Calculated properties

Ca$_4$HfAs$_4$ in P2$_1$/c, no. 14 by r2SCAN → atomic volume 26.7 Å³ per atom
NiPd$_4$Hg$_3$ in P4/mmm, no. 123 by r2SCAN → atomic volume 16.4 Å³ per atom
Ga$_2$RuO$_7$ in P-1, no. 2 by r²SCAN+rVV10 → atomic volume 12.3 Å³ per atom
Sn$_3$NbTe$_5$ in P1, no. 1 by r²SCAN+rVV10 → atomic volume 30.4 Å³ per atom
Al$_2$GeTe in I-42d, no. 122 by r²SCAN+rVV10 → atomic volume 26.5 Å³ per atom
LaTiSbS$_6$ in Cmc2$_1$, no. 36 by r²SCAN+rVV10 → atomic volume 22.6 Å³ per atom
full-Heusler Fe2NbAl in Fm-3m by r2SCAN → atomic volume 12.7 Å³ per atom
V$_{14}$Mo$_{31}$N$_{48}$ in P-31m, no. 162 by r2SCAN → atomic volume 9.7 Å³ per atom
SrGePN$_3$ in Pna2$_1$, no. 33 by r²SCAN+rVV10 → atomic volume 13.4 Å³ per atom
CuScO in P-3 by r2SCAN → atomic volume 13.0 Å³ per atom
MnGaSi in Pmma, no. 51 by r2SCAN → atomic volume 14.0 Å³ per atom
Mn$_2$O$_3$ in R-3, no. 148 by r²SCAN+U → atomic volume 10.3 Å³ per atom [experiment: Mn2O3 (Ia-3): volume 10.44 Å³/atom (diffraction)]
Zr$_3$Mn$_2$GaN in Fd-3m, no. 227 by r2SCAN → atomic volume 16.1 Å³ per atom
CaTe in P6$_3$/mmc, no. 194 by r2SCAN → atomic volume 32.8 Å³ per atom [experiment: CaTe (Fm-3m): volume 31.93 Å³/atom (diffraction)]
V$_4$MnNiIrSn in P1, no. 1 by r2SCAN → atomic volume 14.3 Å³ per atom
Mg$_4$HgO$_5$ in C2/m, no. 12 by r²SCAN+rVV10 → atomic volume 10.6 Å³ per atom
Zr6SnSi2 in P4/ncc by r2SCAN → atomic volume 20.6 Å³ per atom
Sc2Ta2N in P4/nmm by r2SCAN → atomic volume 16.9 Å³ per atom
CuFeO(AsO4) in C2/c by HSE06 → atomic volume 11.6 Å³ per atom
RbCaScS$_3$ in P2$_1$/m, no. 11 by r²SCANh → atomic volume 24.2 Å³ per atom
CoFeIn$_2$Th$_4$As$_2$O$_{10}$ in P-4m2, no. 115 by r2SCAN → atomic volume 16.4 Å³ per atom
FeTe$_4$ in C2/m, no. 12 by r²SCAN+rVV10 → atomic volume 28.1 Å³ per atom
YFeSi in P4/nmm, no. 129 by r2SCAN → atomic volume 18.4 Å³ per atom
Ni$_3$Cu$_4$Si$_6$ in P-4m2, no. 115, spin-restricted by r2SCAN → atomic volume 12.7 Å³ per atom